Computed values

* Rb2Zn3S4 (space group Ibam), neutral S vacancy, 36-atom cell: HISS theoretical largest energy gap near the Fermi level 3.500 eV, theoretical electronic gap between occupied and empty levels 3.500 eV
* tetragonal LuScCu2O2Se2 (space group P4mm), calcium-for-lutetium substitution, site fraction 1/4: DFT-HSE06 theoretical largest energy gap near the Fermi level 2.131 eV, theoretical electronic gap between occupied and empty levels 0.000 eV
* trigonal barium tantalum oxide BaTa2O6 (space group P-31m): PBEsol+SOC theoretical largest energy gap near the Fermi level 4.239 eV, theoretical electronic gap between occupied and empty levels 4.239 eV [lab value: BaTa2O6 (orthorhombic): band gap 4.1 eV]
* tetragonal titanium manganese oxide TiMnO4 (space group I-4m2), vanadium-for-manganese substitution, site fraction 1/5: DFT-r2SCAN theoretical largest energy gap near the Fermi level 0.851 eV, theoretical electronic gap between occupied and empty levels 0.031 eV
* monoclinic Rb2ZrCl4Br2 (space group C2/m), indium-for-zirconium substitution, site fraction 1/4: B1WC theoretical largest energy gap near the Fermi level 3.688 eV, maximum atom-resolved spin moment 0.133 Bohr magnetons [lab value: undoped Rb2ZrCl4Br2 (alloy, Fm-3m): optical gap 3.78 eV (optical band gap)]
* monoclinic ordered Ge0.8Si0.2 (space group Cm), tin-for-silicon substitution (site 2 of 2), site fraction 1/6: r2SCAN+SOC theoretical largest energy gap near the Fermi level 0.508 eV, theoretical electronic gap between occupied and empty levels 0.508 eV [lab value: undoped Ge0.8Si0.2 (diamond, random alloy, Fd-3m): band gap 0.85 eV (300 K)]
* orthorhombic strontium yttrium copper sulfide SrYCuS3 (space group Cmcm), arsenic-for-sulfur substitution (5-fold site), site fraction 1/18: DFT-HSE06 theoretical largest energy gap near the Fermi level 1.809 eV, theoretical electronic gap between occupied and empty levels 0.000 eV
* cubic zinc nitride Zn3N2 (space group Ia-3), iron-for-zinc substitution, site fraction 1/24: DFT-HSE06 theoretical largest energy gap near the Fermi level 0.871 eV, theoretical electronic gap between occupied and empty levels 0.871 eV, total spin magnetic moment of the cell 4 Bohr magnetons, maximum atom-resolved spin moment 3.314 Bohr magnetons [lab value: Zn3N2 (cubic anti-bixbyite, Ia-3): optical gap 1.31 eV (film, optical transmittance and reflectance)]